monoclinic VMoF₈ [P2₁/c] by r2SCAN+U+rVV10 → mean atomic volume 13 Å^3/atom
orthorhombic CuTi₃O₆ [Pmma], without spin polarization by r2SCAN+U → mean atomic volume 12 Å^3/atom
PtSbPS4 [P21/m] by r2SCAN+rVV10 → mean atomic volume 21 Å^3/atom
rhombohedral bismuth chromite (BiCrO₃) [R3c] by DFT-r2SCAN → mean atomic volume 12 Å^3/atom [lab value: BiCrO3 (C2/c): volume = 11.78 Å³/atom (7 K, diffraction)]
CuMoO4 [Cmcm] by DFT-r2SCAN → mean atomic volume 13 Å^3/atom [lab value: CuMoO4 (P-1): volume = 12.68 Å³/atom (diffraction)]
tetragonal BaRh₂Ge₂As₄ [I4/mcm] by DFT-r2SCAN → mean atomic volume 20 Å^3/atom
monoclinic Th₂Tc₃Fe [C2/m] by DFT-r2SCAN → mean atomic volume 19 Å^3/atom
tetragonal PaMn₂Ge₂ [I4/mmm] by DFT-r2SCAN → mean atomic volume 18 Å^3/atom